{"formula": "MoTaN₂", "sg": "P6̄", "xc": "MS0", "heat of formation [eV/atom]": -0.67}
{"formula": "Li3P", "sg": "Pm-3n", "experiment": "Li3P (P63/mmc): volume = 14.63 Å³/atom (167 K, diffraction)", "xc": "revTPSS", "cell volume per atom [Å³ per atom]": 13.5}
{"formula": "InScCs₂Br₆", "sg": "R3̄", "xc": "HSEsol+SOC", "calculated band gap E_g [eV]": 3.25}
{"formula": "Ga₂NSb", "sg": "Pmc2₁", "case": "+2.4% uniaxial strain along [100], other dimensions held", "xc": "HISS", "DOS within ~0.2 eV of E_F [states/eV per atom]": 0.092, "E_strained − E_unstrained [meV/atom]": 5.308, "stress along the uniaxial loading direction (positive for tension) [GPa]": 3.736}
{"formula": "Mg5S4Se", "sg": "R3m", "xc": "SevenNet-l3i5 (machine-learned potential)", "bulk modulus B_0 [GPa]": 54}
{"formula": "Zn₂MgO₃", "sg": "Imm2", "experiment": "Zn2MgO3 (alloy, P63mc): band gap = 3.99 eV (film, optical transmission)", "xc": "HISS", "calculated band gap E_g [eV]": 4.14}
{"formula": "ordered ZnS₀.₅Te₀.₅", "sg": "P3m1", "xc": "Stillinger-Weber (force field)", "lowest zone-center optical phonon frequency (negative if imaginary) [cm-1]": 49.25}
{"formula": "ZrTe", "sg": "P4/nmm", "case": "-2.4% biaxial strain in the (001) plane", "xc": "r2SCAN+D3(BJ)", "mean in-plane normal stress in the tension-positive convention [GPa]": -5.587}
{"formula": "AlYSi", "sg": "P6̄m2", "xc": "r²SCAN", "remark": "doubtful", "ρ_ph(300 K) in the ab plane [μΩ·cm]": 27.34, "c-axis resistivity due to electron-phonon scattering at 300 K [μΩ·cm]": 31.40, "electron-phonon coupling constant λ": 0.122, "electron mean free path at 300 K [nm]": 24.21}
{"formula": "MgPo", "sg": "F-43m", "xc": "HSE", "bulk modulus B_0 [GPa]": 32}
{"formula": "MgSc2In", "sg": "Fm-3m", "xc": "GGA-PBEsol", "bulk modulus B_0 [GPa]": 66}
{"formula": "Cd₂Sn₂SSe₃", "sg": "R3m", "xc": "r²SCAN", "remark": "without LO-TO splitting", "highest optical phonon frequency at Γ [cm-1]": 211}
{"formula": "Sc2Ru3Sn", "sg": "Cmmm", "xc": "HSE12s", "remark": "without LO-TO splitting", "highest optical phonon frequency at Γ [cm-1]": 280}
{"formula": "ordered W₀.₅Mo₀.₅Pt₂", "sg": "P4/mmm", "xc": "LDA", "heat of formation [eV/atom]": -0.35}
{"formula": "Co₂SrGe₂", "sg": "I4/mmm", "xc": "MACE-MPA-0 (machine-learned potential)", "lowest zone-center optical phonon frequency (negative if imaginary) [cm-1]": 116.1}
{"formula": "Y4SnN2S", "sg": "P-6m2", "xc": "GGA-PBEsol", "DOS within ~0.2 eV of E_F [states/eV per atom]": 0.306, "Hill-averaged shear modulus G_H [GPa]": 72.04, "Young's modulus (Voigt–Reuss–Hill average) [GPa]": 178.1, "elastic tensor component C11 [GPa]": 201.1, "elastic tensor component C12 [GPa]": 63.22, "elastic tensor component C13 [GPa]": 66.70}
{"formula": "ZnMgLi₂Rb₂Se₄", "sg": "C222", "xc": "MACE-MPA-0 (machine-learned potential)", "Hill-averaged shear modulus G_H [GPa]": 13.79, "Young's modulus (Voigt–Reuss–Hill average) [GPa]": 34.32, "maximum zone-centre vibrational frequency of the computational cell [cm-1]": 371.4, "VRH Poisson's ratio": 0.244, "polycrystalline longitudinal elastic wave velocity v_l [km s⁻¹]": 3.317, "isotropic aggregate V_S [km s⁻¹]": 1.930}
{"formula": "BaCu2Si2N", "sg": "I4/mmm", "xc": "HSE", "DOS within ~0.2 eV of E_F [states/eV per atom]": 0.239, "Hill-averaged shear modulus G_H [GPa]": 51.39, "Young's modulus (Voigt–Reuss–Hill average) [GPa]": 130.0, "elastic tensor component C11 [GPa]": 145.2, "elastic tensor component C12 [GPa]": 46.71, "elastic tensor component C13 [GPa]": 60.31}
{"formula": "CaAuLi", "sg": "Imm2", "case": "at 1.5 GPa", "xc": "r2SCAN+SOC", "cell volume per atom [Å³ per atom]": 20.9}
{"formula": "Zn₂Cd₄SeS₃Te₂", "sg": "C2", "case": "-4.5% biaxial strain in the (001) plane", "xc": "r²SCAN", "calculated band gap E_g [eV]": 1.12}
{"formula": "PtBaTe", "sg": "P6̄m2", "xc": "optB86b-vdW", "heat of formation [eV/atom]": -1.15}
{"formula": "MgCdSSe", "sg": "R3m", "xc": "GGA-PBEsol", "cell volume per atom [Å³ per atom]": 25.3}
{"formula": "RuV₅", "sg": "Cmmm", "case": "-0.75% biaxial strain in the (100) plane", "xc": "PET-OMAD-S (machine-learned potential)", "E_strained − E_unstrained [meV/atom]": 1.209, "mean in-plane normal stress in the tension-positive convention [GPa]": -2.032}
{"formula": "vacancy-ordered layered perovskite Bi₂Cs₃Br₉", "case": "+3% biaxial strain in the (0001) plane, other dimensions held", "experiment": "Bi2Cs3Br9 (P-3m1): band gap = 2.56 eV (undoped)", "xc": "HSE", "calculated band gap E_g [eV]": 3.38}